DFT results

According to DFT (r2SCAN), Ta2MoH2 in I4/mmm has a volume per atom of 11 Å³ per atom. According to r2SCAN+rVV10, KMo3O9 in C2/m has a volume per atom of 12 Å³ per atom. At the DFT (r2SCAN) level, ScGaSeS2 in Pmn21 shows a volume per atom of 23 Å³ per atom. At the r2SCAN+rVV10 level, Ba3HfBi5 in P63/mcm shows a volume per atom of 35 Å³ per atom. According to DFT (r2SCAN), DyO6Pb2Ta in Pnma has a volume per atom of 15 Å³ per atom. According to r2SCAN+rVV10, I3PZn3 in Pm has a volume per atom of 29 Å³ per atom. Measurements on RbAg3Te2 (C2/m) find a volume of 28.47 Å³/atom (diffraction). At the DFT (r2SCAN) level, RbAg3Te2 in C2/m shows a volume per atom of 29 Å³ per atom. At the r2SCAN+rVV10 level, F2KNbO2 in Cmc2_1 shows a volume per atom of 15 Å³ per atom.